Calculated properties

At the GGA-PBEsol level, the (10-10) surface of WN (tungsten mononitride) (P6_3mc) (7.5 Å slab) shows a mean nearest-neighbour distance of 1.972 Å, a slab thickness between the outermost nuclei of 5.929 Å and a minimum atomic pair distance r_min of 1.917 Å.
According to DFT-LDA, the (001) surface of Na3HF2 (C2/m) (6.3 Å film) has a VBM depth below vacuum of 5.11 eV.
According to vdW-DF-cx, NaTlGa2Te4 (I422) has a calculated bandgap of 0.75 eV.
At the PBEsol+D3(BJ) level, NaLiGeTeO6 (R3) shows a calculated bandgap of 3.12 eV.
According to PET-OMat-S (machine-learned potential), barium at the yttrium position in rock-salt yttrium phosphide (Fm-3m) (1/16 substitution) has a substitution energy of 2.85 eV.
At the r²SCAN level, GeSiO4 (Pmn2_1) shows an effective mass of electrons of 0.40 mₑ.
At the GGA-PBE level, the (100) surface of KAlF4 (potassium tetrafluoroaluminate) (I-4m2) (18.3 Å slab) shows a CBM depth below vacuum of 2.78 eV.
At the GGA-PBE level, the (001) surface of SnS2 (Fd-3m) (10.5 Å film) shows a CBM depth below vacuum of 5.11 eV. Experimentally, SnS2 (2H polytype, hexagonal layered, P-3m1) has an electron affinity of 4.16 eV (single crystal, (001) face, 300 K, IPES and XPS secondary electron cut-off).
At the BLYP level, an isolated sheet of Bi4Sb2S9 (remark: doubtful: it includes the strain energy of another functional's geometry) shows a formation enthalpy of -0.23 eV/atom.
At the optB88-vdW level, a sheet of TiSnS2Se2 (C2/m) (2 layers) shows a workfunction of 6.08 eV.
At the GGA-PBE level, a neutral phosphorus-on-zinc antisite in BaZnPF (P4/nmm) (32-site supercell, all Δμ = 0 relative to the elemental phases) (remark: doubtful) shows an E_form of 2.28 eV.
At the GGA-PBEsol level, Mo (Im-3m) shows a V/N of 15.3 Å^3/atom. When it is measured, the volume is 15.57 Å³/atom (diffraction).
According to DFT-LDA, I substituting for Se (site 3 of 3) in Ti2Se3Te (P3m1) (1 in 12) (remark: doubtful) has a N(E) within ~0.4 eV of EF of 0.635 states/eV per atom.
According to GGA-PBEsol, HfMn2 (P6_3/mmc) has a formation enthalpy of -0.30 eV/atom. In the lab, it shows a formation enthalpy of -60.9 kJ/mol (powder, high-temperature direct synthesis calorimetry).
According to GGA-PBEsol, antimony at the tellurium position in a sheet of WTe2 (tungsten ditelluride) (+1% in-plane biaxial strain, 12.5% Sb doping) has a calculated maximum gap around the Fermi energy of 0.698 eV and a calculated energy gap between occupied and unoccupied states of 0.000 eV.
According to GGA-PBE, the (311) surface of Au (gold) (11.1 Å slab) has a calculated bandgap of 0.00 eV. In the lab, bulk Au (Fm-3m) shows a band gap of 0 eV (a metal, no gap).
At the r²SCAN level, ZrPtSi2 (Pmn2_1) shows a N(E) within ~0.2 eV of EF of 0.262 states/eV per atom.
According to GGA-PBE, a neutral chlorine vacancy defect in MgCl2 (magnesium chloride) (P4_2/mnm) (24-atom simulation cell, -1% equibiaxial strain parallel to (001)) has a net μ_spin per cell of 1.003 μ_B and a maximum local spin moment of 0.045 μ_B.
According to GGA-PBEsol, chalcopyrite copper indium diselenide (I-42d) has a V/N of 24.1 Å^3/atom. In experiments on it, the volume is 24.26 Å³/atom (diffraction).
At the GGA-PBE level, the (010) surface of gamma-yttrium pyrosilicate (5.4 Å slab) (remark: doubtful: it includes the strain energy of another functional's geometry) shows a surface energy per unit area of 1.00 J m⁻².
At the DFT-LDA level, the (100) surface of NiCu5 (C2/m) (6.1 Å slab) shows a workfunction of 5.21 eV.
At the GGA-PBEsol level, lead at the antimony position (4-fold site) in Ni2AuAlSb2 (R3m) (1/8 substitution) shows a N(E) within ~0.4 eV of EF of 0.416 states/eV per atom.
According to DFT-LDA, sulfur at the arsenic position in Mg3AsSb (Pm) (1/6 substitution) has a calculated maximum gap around the Fermi energy of 0.341 eV and a calculated energy gap between occupied and unoccupied states of 0.000 eV.
According to PET-OMAD-S (machine-learned potential), a neutral selenium vacancy defect in CdHgSSe (R3m) (28-site supercell, all Δμ = 0 relative to the elemental phases) has an E_form of 1.41 eV.
At the rVV10 level, the (10-10) surface of ZrN (P63/mmc) (8.2 Å film) shows a workfunction of 3.85 eV. Experiment gives ZrN (Fm-3m) a work function of 3.9 eV.
According to GGA-PBEsol, the (110) surface of InPbTe2 (P4/mmm) (6.3 Å slab) has a surface energy per unit area of 0.19 J m⁻².
At the GGA-PBE level, molybdenum at the tellurium position in Cs2TeCl6 (cesium tellurium chloride) (Fm-3m) (1/4 substitution) shows a net μ_spin per cell of 2 μ_B and a maximum local spin moment of 1.565 μ_B.
According to PET-OMat-S (machine-learned potential), the (100) surface of Si3C2Ge (C2) (5.1 Å film) has a surface energy per unit area of 0.97 J m⁻².
At the MACE-MPA-0 (machine-learned potential) level, the (100) surface of LiCoAs (P4/nmm) (3.8 Å slab) shows a surface energy per unit area of 1.15 J m⁻².
According to GGA-PBEsol, the (001) surface of HfNb2CN2 (Immm) (18.8 Å slab) has a mean nearest-neighbour distance of 2.167 Å, a slab thickness between the outermost nuclei of 17.16 Å and a minimum atomic pair distance r_min of 2.065 Å.
At the DFT-LDA level, an isolated sheet of Sn3S2Se4 (R3) (thickness of 2 layers) (remark: doubtful) shows a VBM depth below vacuum of 6.43 eV.
According to GGA-PBE, the (010) surface of IrPtGe2 (Pmc2_1) (6.3 Å slab) has a N(E) within ~0.2 eV of EF of 0.412 states/eV per atom.